Simulation summary

With PET-OMAD-S (machine-learned potential), we obtain for Cs3Rb2AuBi2 (space group R-3m) an average volume per atom of 43.2 Å³ per atom.
Calculations on InTlZn3Se6 (space group #146) with PET-OMat-S+D3(BJ) (machine-learned potential) yield an average volume per atom of 25.5 Å³ per atom.
With SevenNet-0+D3(BJ) (machine-learned potential), we obtain for Li2S (space group Pnma) an average volume per atom of 13.3 Å³ per atom. In experiments on Li2S (Fm-3m), the volume is 15.62 Å³/atom (diffraction).
Calculations on InPdBa (space group #12) with PET-OMat-S (machine-learned potential) yield an average volume per atom of 30.5 Å³ per atom.
Calculations on CeTi2O6 (space group P-31m) with DFT (r2SCAN) yield an average volume per atom of 12.1 Å³ per atom. When CeTi2O6 (C2/c) is measured, the volume is 12.28 Å³/atom (diffraction).
With DFT (PBEsol), we obtain for NaHS (space group R3m) an average volume per atom of 16.6 Å³ per atom.
With MACE-MPA-0 (machine-learned potential), we obtain for Sn3TiZr4O16 (space group #25) an average volume per atom of 12.8 Å³ per atom.
Calculations on MnK2I3Cl3 (space group #42) with DFT (r2SCAN) yield an average volume per atom of 32.9 Å³ per atom.
Calculations on ScNiCu (space group I4mm) with DFT (PBEsol) yield an average volume per atom of 14.0 Å³ per atom.
Calculations on KTl (space group P63/mmc) with DFT (r2SCAN) yield an average volume per atom of 39.0 Å³ per atom.
Calculations on Zn2Mg2Te3Se (space group #6) with DFT (PBEsol) yield an average volume per atom of 28.9 Å³ per atom.
With optB88-vdW, we obtain for delafossite ScAgO2 (space group R-3m) an average volume per atom of 14.1 Å³ per atom.
Calculations on ZnAuFe (space group #129) with DFT (r2SCAN) yield an average volume per atom of 14.4 Å³ per atom.
Calculations on In2Ag2SSe3 (space group #5) with hybrid DFT (HSE06) yield an average volume per atom of 27.3 Å³ per atom.
With DFT (r2SCAN), we obtain for La2RbCsO4 (space group #187) an average volume per atom of 20.5 Å³ per atom.
Calculations on ScY2Mg3 (space group #123) with DFT (PBEsol) yield an average volume per atom of 25.3 Å³ per atom.
With DFT (PBEsol), we obtain for NbZrCo4Ge4 (space group #65) an average volume per atom of 13.8 Å³ per atom.
With hybrid DFT (HSE06), we obtain for TiIrGe (space group Pnma) an average volume per atom of 15.1 Å³ per atom.
Calculations on Sn2Zn2AgCu3S8 (space group #1) with DFT (r2SCAN) yield an average volume per atom of 20.7 Å³ per atom.
Calculations on ULi2N2 (space group #164) with DFT (PBEsol) yield an average volume per atom of 11.3 Å³ per atom.
Calculations on V3SrO8 (space group #12) with DFT (PBEsol) yield an average volume per atom of 14.0 Å³ per atom.
Calculations on Mg3CdS3Se (space group #38) with MS2 yield an average volume per atom of 24.0 Å³ per atom.
With DFT (PBEsol), we obtain for InIrNb (space group #189) an average volume per atom of 16.9 Å³ per atom.
Calculations on Rh2Fe2SrBaP4 (space group #21) with DFT (r2SCAN) yield an average volume per atom of 18.3 Å³ per atom.
Calculations on AlZr5HfAs2 (space group #38) with DFT (PBEsol) yield an average volume per atom of 19.7 Å³ per atom.
With DFT (r2SCAN), we obtain for Cd4SSe3 (space group C2/m) an average volume per atom of 22.3 Å³ per atom.
Calculations on RhW2Ti3 (space group #123) with DFT (r2SCAN) yield an average volume per atom of 15.5 Å³ per atom.
Calculations on TlK2Br3 (space group #71) with DFT (r2SCAN) yield an average volume per atom of 36.5 Å³ per atom.
With PET-MAD-S 1.6 (machine-learned potential), we obtain for LuYF6 (space group #225) an average volume per atom of 19.9 Å³ per atom.
Calculations on NdY3S6 (space group P21/m) with MACE-MPA-0 (machine-learned potential) yield an average volume per atom of 23.9 Å³ per atom.
With rSCAN, we obtain for Ga2CdGeN4 (space group #121) an average volume per atom of 12.2 Å³ per atom.
Calculations on GaAl2Pt3Zr3 (space group #38) with PET-OMAD-S (machine-learned potential) yield an average volume per atom of 17.4 Å³ per atom.